Calculated properties

crystal & symmetry & system & theory & remark & calculated band gap [eV] & observed \\
\hline
Ba$_2$YInTe$_5$ & Cmc2$_1$, orthorhombic & - & r²SCAN+D3 & - & 1.09 & band gap 1.36 eV (powder, diffuse reflectance) \\
K2Te & Fm-3m & - & HSE06+D3 & - & 3.15 & - \\
ordered In$_{0.5}$Al$_{0.5}$P & I-42d, tetragonal & r2SCAN-optimized structure & HSE & - & 2.35 & In0.5Al0.5P (zincblende random alloy, F-43m): smallest direct gap 2.6 eV (film, low-temperature optical absorption) \\
rock-salt TbN & - & - & RPBE & 4f levels left out & 0.09 & - \\
SnP$_2$S$_6$ & R3, rhombohedral & geometry: r2SCAN-rVV10 & r²SCANh & - & 2.15 & band gap 2.3 eV (layered rhombohedral R3, single crystal, UV-Vis-NIR transmission) \\
Cs$_2$HgSn$_3$Se$_8$ & P2$_1$2$_1$2$_1$, orthorhombic & - & BEEF-vdW & - & 1.19 & band gap 1.96 eV (orthorhombic) \\
beta-K3AlF6 & I4/m & - & HSEsol & - & 8.85 & - \\
MnPS$_3$ & C2/m, monoclinic & geometry: r2SCAN-rVV10 & G0W0 from r²SCAN+U & - & 3.58 & optical gap 2.94 eV (with localised transitions between d levels at lower energies, at 5 K) \\
BaMn$_2$As$_2$ & I4/mmm, tetragonal & - & LAK & - & 0.77 & band gap 0.86 eV (single crystal, infrared transmission) \\
BaCu$_2$GeS$_4$ & P3$_1$21, trigonal & r2SCAN-optimized structure & an optimally tuned hybrid with spin-orbit coupling & - & 2.67 & band gap 2.47 eV (powder) \\
K$_2$EuSiSe$_5$ & P2$_1$/c, monoclinic & geometry: r2SCAN-rVV10 & r²SCANh & - & 1.29 & band gap 2.0 eV (monoclinic) \\
Rb$_3$Ta$_2$AsS$_{11}$ & Cc, monoclinic & geometry: r2SCAN-rVV10 & LC-ωPBE & - & 7.70 & optical gap 2.21 eV (powder, electronic absorption spectroscopy) \\